First-principles data

PBEsol gives tetragonal FLaPbS2 in P4/nmm (on the lattice of BaLaS2F) (remark: doubtful: the gap is so narrow that the bands may be crossed or inverted) a theoretical band-gap energy of 0.13 eV.
PBEsol predicts that LaZn4 in I4/mmm has a theoretical band-gap energy of 0.00 eV.
revTPSS gives trigonal Cu2LaSb2Sr in P-3m1 a theoretical band-gap energy of 0.00 eV.
TM gives tetragonal Ag4Pd4Pt in I4/mmm (+2% uniaxial strain along [001]) a theoretical band-gap energy of 0.00 eV.
r2SCAN-L gives tetragonal BaIn3Mg in I-4m2 (+1% biaxial strain in the (001) plane) a theoretical band-gap energy of 0.00 eV.
MS0 gives orthorhombic O4ScV in Cmcm a theoretical band-gap energy of 3.45 eV. Experimentally, O4ScV (I41/amd) has an optical gap of 3.49 eV (77 K, lowest band of the luminescence excitation spectrum).
PBEsol gives chalcostibite CuS2Sb in Pnma (+3% uniaxial strain along [100], other dimensions held) a theoretical band-gap energy of 0.55 eV. Measurements on unstrained CuS2Sb (Pnma) find a band gap of 1.5 eV.
HSE03 gives cubic HgMg3Se4 in P-43m a theoretical band-gap energy of 2.11 eV.
HSE06 gives orthorhombic AlInTe2 in I222 a theoretical band-gap energy of 0.20 eV.
HSEsol predicts that monoclinic GaN3Sc2 in P2/m (on the lattice of Sc2AlN3) has a theoretical band-gap energy of 1.57 eV.
HSE06 predicts that rhombohedral BaRh2Sb in R-3m has a theoretical band-gap energy of 0.00 eV.
HSE06 predicts that hexagonal diamond Si in P63/mmc (+3% biaxial strain in the (10-10) plane, other dimensions held) has a theoretical band-gap energy of 0.82 eV. Experimentally, unstrained Si (4-layer polytype, P63/mmc) has a band gap of 1.2 eV (optical transmission).
HSE06 gives orthorhombic Na2PtSe2 in Cmc21 (+2.4% uniaxial strain along [010]) a theoretical band-gap energy of 1.87 eV.
HSE06 predicts that orthorhombic CuNbTiW in Pmmm has a theoretical band-gap energy of 0.00 eV.
TM gives Ti3S2O4 in C2/m a theoretical band-gap energy of 1.33 eV.
AM05 predicts that tetragonal CdSn3Te4 in P4/mmm has a theoretical band-gap energy of 0.00 eV. Experimentally, CdSn3Te4 (rock salt, Fm-3m) has an optical gap of 0.8 eV (film, direct, optical transmittance).
r2SCANh gives hexagonal BaNiO3 in P63mc (-1% biaxial strain in the (0001) plane) a theoretical band-gap energy of 2.62 eV.
HSE06 predicts that orthorhombic AgO4PSr in Cmcm has a theoretical band-gap energy of 3.74 eV.
r2SCAN predicts that orthorhombic Pb2SSe2Sn in Imm2 has a theoretical band-gap energy of 0.22 eV.
HSE06 predicts that rhombohedral AgBr2Cs in R-3m (on the lattice of RbAgBr2) has a theoretical band-gap energy of 3.62 eV.
HSE06 predicts that rhombohedral Al3As2Ga2P3 in R3m (+1% biaxial strain in the (0001) plane) has a theoretical band-gap energy of 1.99 eV.
HSE06 gives CaSn2Bi in P4/mmm a theoretical band-gap energy of 0.00 eV.
PBEsol gives NaSrHgBi in F-43m a theoretical band-gap energy of 0.31 eV.
r2SCAN gives rhombohedral C7PbSi6 in R3m a theoretical band-gap energy of 0.39 eV.